Computed values

Ni6In5Sn [R32], +2.25% shear strain between [0001] and [1-100] | PET-OMAD-S (machine-learned potential) (remark: without LO-TO splitting) | highest optical phonon frequency at Γ 233 cm^-1
Hg$_4$SSe$_3$ [#166] | PBEsol (remark: without LO-TO splitting) | highest optical phonon frequency at Γ 184 cm^-1
In4N2PAs [I-4] | PBEsol (remark: without LO-TO splitting) | highest optical phonon frequency at Γ 502 cm^-1
NdRuSi3 [I4mm] | SevenNet-0 (machine-learned potential) (remark: without LO-TO splitting) | highest optical phonon frequency at Γ 337 cm^-1
F$_8$MgZn$_3$ [#71] | r2SCAN+D4 (remark: without LO-TO splitting) | highest optical phonon frequency at Γ 528 cm^-1
hexagonal-diamond Ge [P63/mmc], +2.4% biaxial strain in the (11-20) plane, other dimensions held | PBEsol (remark: without LO-TO splitting) | highest optical phonon frequency at Γ 276 cm^-1; vs observed: unstrained Ge (4-layer polytype, P63/mmc): highest zone-centre phonon 299 cm⁻¹ (powder, Raman)
NaCd2InSe3S [Cm] | PBEsol (remark: without LO-TO splitting) | highest optical phonon frequency at Γ 298 cm^-1
Rb4HCl2Br [P2/m], +1% uniaxial strain along [100], other dimensions held | r²SCAN (remark: without LO-TO splitting) | highest optical phonon frequency at Γ 443 cm^-1
Mn$_2$V [#12], on the lattice of VMo2 | SevenNet-0 (machine-learned potential) (remark: without LO-TO splitting) | highest optical phonon frequency at Γ 221 cm^-1
Hf$_3$MnO [#221] | PBEsol (remark: without LO-TO splitting) | highest optical phonon frequency at Γ 554 cm^-1
Ba4Tl3InAs4 [Cm] | r²SCAN (remark: without LO-TO splitting) | highest optical phonon frequency at Γ 156 cm^-1
Ba$_2$GeSn [#38], +0.75% biaxial strain in the (001) plane | r²SCAN (remark: without LO-TO splitting) | highest optical phonon frequency at Γ 160 cm^-1
CuZnZr$_2$ [#123] | PBEsol (remark: without LO-TO splitting) | highest optical phonon frequency at Γ 189 cm^-1
C15 Co$_2$Nb, +3% biaxial strain in the (001) plane | r²SCAN (remark: without LO-TO splitting) | highest optical phonon frequency at Γ 337 cm^-1
MoP$_2$ [#36], -0.5% uniaxial strain along [100] | PBEsol (remark: without LO-TO splitting) | highest optical phonon frequency at Γ 530 cm^-1
chalcopyrite AuInTe$_2$, on the lattice of AgInTe2 | PBEsol (remark: without LO-TO splitting) | highest optical phonon frequency at Γ 161 cm^-1
Ag$_2$GeSe$_2$Te$_2$Zn [#5] | LDA (remark: without LO-TO splitting) | highest optical phonon frequency at Γ 248 cm^-1
FrCs3Br4 [Cmmm] | PBEsol (remark: without LO-TO splitting) | highest optical phonon frequency at Γ 84 cm^-1
B$_2$GaP$_2$Sb [#156] | SevenNet-l3i5 (machine-learned potential) (remark: without LO-TO splitting) | highest optical phonon frequency at Γ 646 cm^-1
kesterite Cu$_2$Se$_4$SnZn, -2% biaxial strain in the (001) plane | PBEsol (remark: without LO-TO splitting) | highest optical phonon frequency at Γ 228 cm^-1; vs observed: unstrained Cu2Se4SnZn (I-4): highest zone-centre phonon 236 cm⁻¹ (powder, Raman)
tetragonal YC2 [I4/mmm], +1% biaxial strain in the (001) plane | PET-OMat-S (machine-learned potential) (remark: without LO-TO splitting) | highest optical phonon frequency at Γ 1641 cm^-1
CuCdAlSe3 [Cm] | PET-MAD-S 1.6 (machine-learned potential) (remark: without LO-TO splitting) | highest optical phonon frequency at Γ 369 cm^-1
Cd$_3$HgS$_2$Se$_2$ [#160] | PBEsol (remark: without LO-TO splitting) | highest optical phonon frequency at Γ 284 cm^-1
NiPtCu8 [P4/m], +1.6% biaxial strain in the (001) plane, other dimensions held | EAM (force field) (remark: without LO-TO splitting) | highest optical phonon frequency at Γ 271 cm^-1